Computed values

Sc2InN3 in C2/m, monoclinic by PET-OMat-S (machine-learned potential) => V/N 12 Å³ per atom
zabuyelite (lithium carbonate) in C2/c, monoclinic by PBE => lattice parameter a 8.372 angstrom, cell length b 5.016 angstrom, lattice constant c 6.320 angstrom, volumetric mass density 2.025 g/cm³, mean nearest-neighbour distance 1.500 angstrom, conventional unit-cell parameter β 114.1 degrees; vs observed: a = 8.361, b = 4.977, c = 6.196 Å (298 K, neutron powder diffraction, on the paper's own axes), density = 2.111 g/cm³ (given as specific gravity)
SiC in P-6m2, sheet, 4 layers by PBE0@PBE => computed E_gap 3.2 eV; vs observed: bulk SiC (hexagonal, c = 1.5117 nm, P63mc): band gap = 2.86 eV (300 K)
ordered InP0.5As0.5(11-20) surface in P3m1, trigonal, 6.3 Å film by revPBE (remark: doubtful: it includes the strain energy of another functional's geometry) => surface energy γ 0.4 J/m^2
Si2GeN4(010) surface in P21/m, monoclinic, 5.9 Å film by PBEsol => surface energy γ 2.5 J/m^2
Ga3P2As in Cm, monoclinic, neutral antisite Ga on the As sublattice (site 2 of 2), 36-atom cell by r²SCAN => average outward movement of the atoms coordinating the defect site 0.006 angstrom, largest displacement of a host atom 0.099 angstrom
CGeSi6 in P3m1, trigonal by PBE => lattice parameter a 3.697 angstrom, lattice constant c 12.35 angstrom
ordered In0.75Ga0.25P in P-43m, cubic by HSE06@PBE => computed E_gap 1.6 eV; vs observed: In0.75Ga0.25P (P63mc): band gap = 1.6 eV (nanostructure, 10 K, photoluminescence assigned to band-to-band emission)
HgZnTe2 in P3m1, As substituting for Te (next to 1 Hg and 3 Zn), 1 in 18 by PBEsol => energy of substitution 0.9 eV
AuCuSn2(10-10) surface in P-3m1, trigonal, 3.7 Å film by RPBE => surface energy γ 0.5 J/m^2
NbSe2 in P63/mmc, sheet, 1 layer by PBE+D3(BJ) => density of states N(E) averaged over approximately EF ± 0.2 eV 0.700 states/eV per atom
indium(III) arsenide, (110)-oriented slab, about 9 Å thick, with N for the outermost As by HSE06@PBE (remark: doubtful: the gap is so narrow that the bands may be crossed or inverted) => computed minimum vertical band gap 0.080 eV
hafnia, (100)-oriented slab, about 10 Å thick by HSE06@PBE => computed E_gap 5.9 eV
molybdenum sulfide selenide in Pm, monoclinic by PET-MAD-S 1.6+D3(BJ) (machine-learned potential) => V/N 19 Å³ per atom
Be3ZnS2Se2 in R3m, (11-20) surface, 7.2 Å film by WC => ionisation energy 6.1 eV
Ga3AlN3P(010) surface in Cm, monoclinic, 5.0 Å film by r²SCAN => EA 3.8 eV
rock-salt yttrium mononitride(001) surface, 9.7 Å film by LDA (remark: doubtful: it includes the strain energy of another functional's geometry) => surface energy γ 1.3 J/m^2
ZrCuSiAs(100) surface in P4/nmm, tetragonal, 3.7 Å film by LDA (remark: doubtful: it includes the strain energy of another functional's geometry) => surface energy γ 1.8 J/m^2
ScGeBiTe4 in R3m by rev-vdW-DF2 => harmonic mean of the directional hole effective masses 0.244 m₀
ordered In0.5Ga0.5N, (010)-oriented slab, about 12 Å thick (on the ordered crystal's own axes), with Y for the outermost In by rSCAN => computed minimum vertical band gap 0.925 eV
HfZrO4 in P21/m, (010) surface, 7.1 Å film by PBE => EA 2.3 eV
PbGeSSe in Pmn21, orthorhombic by PBEsol => computed minimum vertical band gap 0.334 eV
low cristobalite (silicon dioxide) by PBE => V/N 15 Å³ per atom; vs observed: volume = 14.27 Å³/atom (296 K, diffraction)
SnIrO4 in I41md, tetragonal, neutral O self-interstitial, 24-atom cell by PBEsol => largest displacement of a host atom 0.661 angstrom
beta-Si3N4 in P63/m, (0001) surface, 7.3 Å film by PBEsol => ionisation energy 5.8 eV
Ga2TeSe in P-3m1, sheet, 1 layer by LDA (remark: doubtful) => ionisation energy 5.5 eV
ordered Ga0.8Al0.2N in Imm2, orthorhombic by SevenNet-0 (machine-learned potential) => formation energy -0.7 eV/atom
Cs2Au2Br3Cl3(110) surface in Fmm2, orthorhombic, 12.0 Å film by vdW-DF2 (remark: doubtful: the k-mesh, or the interpolation on it, may be too coarse) => EA 5.8 eV
rhodium dioxide(100) surface in P42/mnm, tetragonal, 8.9 Å film by PBE => density of states N(E) averaged over approximately EF ± 0.2 eV 0.880 states/eV per atom
ordered Zr0.5Ti0.5Se2 in P2/m, monoclinic, two-dimensional (2D) nanosheet, 1 layer by PBE+D3(BJ) => formation energy -1.1 eV/atom
Cd2HgSSe2(100) surface in Imm2, orthorhombic, 6.4 Å film by HSE06@PBE => ionisation energy 6.1 eV
ordered InP0.5Sb0.5 in R3m, rhombohedral by WC => density of states N(E) averaged over approximately EF ± 0.4 eV 0.071 states/eV per atom